Crystal & Symmetry & System & Theory & Calculated smallest direct gap [eV] & lab value \\
\hline
white P & P-1 & at 1 GPa & DD-r2SCANH & 3.921 & P (fibrous red phosphorus, P-1) at ambient pressure: band gap 1.9 eV \\
theta-Al$_{2}$O$_{3}$ & - & - & rev-vdW-DF2 & 4.900 & Al2O3 (α, R-3c): band gap 8.7 eV (single crystal) \\
Rb$_{2}$CdSnBr$_{6}$ & R3, no. 146 & - & DFT-PBEsol & 2.072 & - \\
brownmillerite Ba$_{2}$In$_{2}$O$_{5}$ & - & - & PBEsol+D3(BJ) & 0.980 & optical gap 2.94 eV (at an unstated temperature, by diffuse reflectance spectroscopy, on a polycrystal) \\